formula; space group; system; theory; remark; total magnetic moment per atom [μB per atom]; experimental value
Mn3PtAu2Sb3 (manganese platinum gold antimonide); No. 156; -; r2SCAN; -; 1.6; -
intermetallic FePtCoNi; No. 47; -; r2SCAN; -; 1.5; Fe0.25Co0.25Ni0.25Pt0.25 (alloy, Fm-3m): saturation moment per atom 1.456 μB (50 K, isothermal magnetization curve)
Sr2RuPbO6; I4/m; on the lattice of Sr2RuSnO6; PBE; -; 0.2; -
dicobalt germanide; No. 62; -; r2SCAN; -; 0.6; -
CrSb; P63/mmc; on the lattice of CrAs; PBEsol; doubtful; 0.9; -
L12 MnZn3; No. 221; at the lattice parameters of VZn3; r2SCAN; -; 0.8; -
TiNiAl; Amm2; +3% uniaxial strain along [010], other dimensions held; LDA; -; 0.1; -
VHI; No. 194; -; r²SCAN+rVV10; -; 1.0; -
LiCoP2O7; No. 1; -; PBE+U; -; 0.0; -
intermetallic FePd2PtNi4; No. 99; at the lattice parameters of FeCo2PtNi4; r2SCAN; -; 0.9; -
MoVS4 (molybdenum vanadium sulfide); No. 187; under biaxial strain of -3.6% in the (0001) plane, other dimensions fixed; optB88-vdW; -; 0.1; -
Cr5Te8 (chromium telluride); No. 164; under an applied pressure of 2 GPa; LDA; -; 1.1; CrTe1.6 (alloy, C2/m) at ambient pressure: saturation moment per atom 0.9231 μB (saturation magnetization)